Simulation summary

| formula | symmetry | functional | remark | calculated bandgap [eV] | experimental value |
|---|---|---|---|---|---|
| rhombohedral La4HfIr3O14 | R-3m, No. 166 | r²SCAN | - | 0.00 | - |
| triclinic Rb2Si10O21 | P-1, No. 2 | HSE06 | - | 6.32 | - |
| ReO3-type UO3 | - | DD-r2SCANH with spin-orbit coupling | - | 2.58 | band gap = 2.17 eV (experimental value quoted from Idriss) |
| tetragonal ordered CdGe0.5Si0.5P2 | I-4, No. 82 | HSE06 | - | 2.09 | - |
| rhombohedral RbHfZr2TaN5 | R3m, No. 160 | r²SCAN | - | 0.00 | - |
| Ba2BiScO6 | Fm-3m | r²SCAN | - | 2.38 | - |
| CrRh2Ir4 | C2/m | r²SCAN | - | 0.00 | - |
| PbAs2O6 | P-31m | HSE06 | - | 3.83 | - |
| orthorhombic BiInO3 | Pnma, No. 62 | HSE06 | - | 3.74 | - |
| In2Cr3O12 | P21/c | r²SCAN | - | 2.88 | - |
| triclinic Ca12Te4O25 | P1, No. 1 | HSE06 | - | 4.61 | - |
| Rb3NbTeS3 | P1 | DD-RSH-CAM with spin-orbit coupling | - | 3.43 | - |
| CdGeO3 ilmenite | R-3, No. 148 | HSE06 | - | 3.36 | - |
| MnFe2S4 | I-4 | HSE06 | - | 2.03 | - |
| Sr2YSbO6 | Fm-3m | r2SCANh | - | 5.54 | - |
| rhombohedral Sb2P2TeO8(PO4)2(P2O7) | R-3, No. 148 | HSE06 | - | 3.09 | - |
| HfV2 | P63/mmc | r²SCAN | - | 0.00 | HfV2 (C15 Laves (MgCu2 type), Fd-3m): band gap = 0 eV (a metal, no gap) |
| triclinic ZrWTeO8 | P1, No. 1 | r²SCAN | - | 2.23 | - |
| triclinic ReTe2 | P-1, No. 2 | HSE06 | - | 0.90 | - |
| Sr2CuAsTe | P63/mmc | DD-r2SCANH with spin-orbit coupling | - | 1.18 | - |
| Ho15Ga29Sb | Cm | HSE06 | 4f levels left out | 0.00 | - |
| monoclinic Ag2Hg2InV3O12 | Cc, No. 9 | HSE06 | - | 2.97 | - |
| tetragonal LiZnAlSb2 | P-4m2, No. 115 | HSE06 | - | 1.24 | - |
| monoclinic Y4As2Se3 | C2/m, No. 12 | HSE06 | - | 0.86 | - |